DFT results

crystal  symmetry  case  lab value  functional  result
Ru  Fm-3m  -  -  GGA-PBE  density of states within about 0.4 eV of the Fermi level 1.125 states/eV per atom
strontium magnesium antimonide SrMg2Sb2  P-3m1  +2% biaxial strain in the (0001) plane  unstrained SrMg2Sb2 (Al2CaSi2 type, P-3m1): density 4.2 g/cm³ (X-ray density); unstrained SrMg2Sb2 (P-3m1): a = 4.701, c = 7.822 Å (polycrystal, powder X-ray diffraction)  GGA-PBEsol  lattice constant a 4.796 Å; lattice constant c 7.654 Å; density 4.136 g/cm³; mean distance to the nearest neighbour 2.992 Å; shortest distance from Sr to its first shell of neighbours 3.380 Å; longest distance from Sr to its first shell of neighbours 3.380 Å